{"compound": "orthorhombic LaGaO3", "space_group": "Pnma", "method": "revPBE", "elastic constant C33 [GPa]": 267, "elastic constant C44 [GPa]": 82.8, "elastic constant C66 [GPa]": 92.8}
{"compound": "phenakite-type BeLi₂F₄", "method": "r2SCAN meta-GGA", "lattice constant a [Å]": 13.287, "lattice constant c [Å]": 8.863, "experimental value": "a = 13.281, c = 8.888 Å (X-ray diffraction)"}
{"compound": "orthorhombic V₂O₅", "space_group": "No. 59", "method": "HSE06+D3", "volume [Å³/atom]": 12.5, "experimental value": "volume = 12.65 Å³/atom (diffraction)"}
{"compound": "V₃LiO₈", "space_group": "No. 11", "method": "BEEF-vdW", "calculated least direct gap [eV]": 1.87}
{"compound": "B2 PdSc", "method": "LAK", "formation energy [eV/atom]": -0.78, "experimental value": "formation enthalpy = -178.6 kJ/mol (powder, direct synthesis calorimetry)"}
{"compound": "PrH2", "space_group": "Fm-3m", "method": "revPBE+D3", "formation energy [eV/atom]": -0.64, "experimental value": "formation enthalpy = -47.4 kcal/mol (298 K)"}
{"compound": "fluorite TbO₂", "system": "4f states included as valence states", "method": "r²SCANh", "calculated band gap [eV]": 2.14, "experimental value": "band gap = 2.0 eV (fluorite, powder, diffuse reflectance)"}
{"compound": "tetragonal Na₃SbS₄", "method": "PBE+D3", "lattice constant a [Å]": 7.033, "lattice constant c [Å]": 7.137, "experimental value": "a = 7.167, c = 7.299 Å (298 K, powder XRD)"}
{"compound": "TlCl", "space_group": "Pm-3m", "method": "PBE0", "remark": "of the electrons alone, at long wavelengths", "refractive index": 2.14, "birefringence": 0.000, "experimental value": "refractive index = 2.247 (at 589 nm)"}
{"compound": "fluorite-type CoSi₂", "space_group": "No. 225", "method": "optB88-vdW", "longitudinal speed of sound [km/s]": 7.24, "transverse speed of sound [km/s]": 3.60, "Debye temperature [K]": 508, "experimental value": "Debye temperature = 520 K (calorimetric, low-temperature specific heat)"}
{"compound": "Co₂Na₇O₆", "space_group": "No. 15", "method": "vdW-DF3-opt2", "volume [Å³/atom]": 14.1, "experimental value": "volume = 14.47 Å³/atom (diffraction)"}
{"compound": "beta-K2SO4-type Ba₂SiO₄", "system": "with r2SCAN cell and atomic positions", "method": "G₀W₀@r²SCAN, plus r²SCAN's shift by spin-orbit coupling", "calculated band gap [eV]": 7.47}
{"compound": "NaMgF3", "space_group": "Pnma", "method": "MS2", "volume [Å³/atom]": 11.1, "experimental value": "volume = 11.18 Å³/atom (150 K, diffraction)"}
{"compound": "KInTe₂O₆", "space_group": "No. 62", "method": "r²SCANh", "calculated band gap [eV]": 4.07}
{"compound": "Ga₅Gd₃O₁₂", "space_group": "No. 230", "method": "r²SCAN0", "elastic constant C33 [GPa]": 307, "elastic constant C44 [GPa]": 95.9, "elastic constant C66 [GPa]": 95.9, "experimental value": "C44 = 90.2 GPa (ultrasonic velocities)"}
{"compound": "rhombohedral FeBiO₃", "method": "RPBE", "remark": "in its own antiferromagnetic order", "net magnetic moment [μB/atom]": 0.00, "experimental value": "FeBiO3 (perovskite): saturation moment per atom = 0.01 μB (in a saturating field, 5 K, weak ferromagnetism of canted antiferromagnet, epitaxial film, SQUID magnetometry)"}
{"compound": "C15 HfV2", "space_group": "Fd-3m", "method": "optB88-vdW", "spin moment of V [μB]": 0.00}
{"compound": "face-centered cubic Pt", "method": "vdW-DF3-opt2", "lattice constant a [Å]": 3.946, "experimental value": "a = 3.924 Å (fcc)"}
{"compound": "vacancy-ordered double perovskite Rb₂TeBr₆", "space_group": "No. 225", "method": "BLYP", "volume [Å³/atom]": 41.9}
{"compound": "Er", "space_group": "P63/mmc", "method": "revTPSS", "remark": "4f moments left out", "spin moment of Er [μB]": 0.00, "experimental value": "ordered moment = 9 μB (hcp, for Er, neutron diffraction)"}
{"compound": "C15 Ir₂Lu", "method": "B3LYP", "formation energy [eV/atom]": -0.97}
{"compound": "AlZr₃", "space_group": "No. 221", "method": "AM05", "isotropic shear modulus [GPa]": 59.8, "isotropic Young's modulus [GPa]": 151, "isotropic Poisson's ratio": 0.263, "elastic constant C11 [GPa]": 156, "elastic constant C12 [GPa]": 81.1, "elastic constant C13 [GPa]": 81.1, "experimental value": "Young's modulus = 135 GPa (L1_2)"}
{"compound": "NaCl-type CeS", "method": "LAK", "formation energy [eV/atom]": -2.35, "experimental value": "formation enthalpy = -2.381 eV/atom (298 K)"}
{"compound": "MnBaF₄", "space_group": "No. 36", "method": "revPBE", "spin moment of Mn [μB]": 4.16, "experimental value": "ordered moment = 4.8 μB (for Mn, neutron diffraction)"}